Simulation summary

Q: What does PBEsol give for Hf$_5$MoNi$_4$ (P4/mmm) (remark: without LO-TO splitting)?
A: The top zone-centre optical mode is 204 cm-1.

Task: estimate the PBE0-1/3 result for Y2S2Se (Immm) (on the lattice of Bi2S2Se).
Answer: calculated energy gap 4.3 eV

Q: What does HSE06 give for Ce$_3$Pt$_4$Ge$_2$Si$_2$ (Immm) (at 4.5 GPa)?
A: The calculated energy gap is 0.0 eV.

Q: What does r2SCAN give for HfTiPtS$_6$ (Cm)?
A: The harmonic average of the effective mass of holes over crystal directions is 1.057 m0.

Q: What does LDA give for RbKSc2S4 (P-6m2)?
A: The harmonic average of the effective mass of holes over crystal directions is 0.534 m0.

Task: estimate the r2SCAN result for PdFe$_5$B$_2$ (Immm).
Answer: electronic DOS in a window of about ±0.2 eV centered on the Fermi energy 0.508 states/eV per atom, spin polarization around the Fermi energy -29.56 %, Hill-averaged shear modulus G$_H$ 76.77 GPa, Young's modulus (Voigt–Reuss–Hill average) 202.3 GPa, largest single-site spin moment (m$_{max}$) 2.723 μB and ν (Hill average) 0.318

Task: estimate the HSE06 result for Si$_5$Ge$_4$Sn (Imm2) (-1.2% uniaxial strain along [001]).
Answer: calculated lowest direct bandgap 0.611 eV, strain energy 1.170 meV per atom and uniaxial tensile stress (negative in compression) -1.333 GPa

Q: What does PBEsol give for RbKH$_2$S$_2$O$_6$ (P1) (-3% uniaxial strain along [001])?
A: The atomic volume is 14 Å³ per atom.

Task: estimate the vdW-DF3-opt2 result for a sheet of SnGeBi4Se8 (remark: doubtful: it includes the strain energy of another functional's geometry).
Answer: ΔE$_f$ -0.3 eV/atom

Task: estimate the r2SCAN result for CoNiW2P4 (P-3m1) (at 1.5 GPa).
Answer: atomic volume 13 Å³ per atom

Task: estimate the rev-vdW-DF2 result for cyclohexasulfur (S) (+2.25% biaxial strain in the (0001) plane).
Answer: electron effective mass 0.80 m0

Task: estimate the SevenNet-l3i5 (machine-learned potential) result for Mo$_4$Cr$_3$WMn$_4$Ga$_4$ (P-43m).
Answer: ΔE$_f$ 0.0 eV/atom

Task: estimate the r2SCAN result for GaAl$_4$B$_3$Sb$_8$ (Cm).
Answer: ΔE$_f$ 0.1 eV/atom

Task: estimate the HSE06 result for NaBrF$_2$ (R-3m) (at 10 GPa).
Answer: ΔV/V$_0$ -19.53 %

Task: estimate the PET-OMat-S (machine-learned potential) result for MnGe$_4$Se$_5$ (I4) (remark: not the ground state).
Answer: softest optical mode frequency at q = 0 (negative if unstable) 40.28 cm-1

In the lab, C4H8I4Sn (P-421c) shows a volume of 19.25 Å³/atom (298 K, diffraction).
Q: What does rVV10 give for C$_4$H$_8$I$_4$Sn (P-42$_1$c)?
A: The atomic volume is 18 Å³ per atom.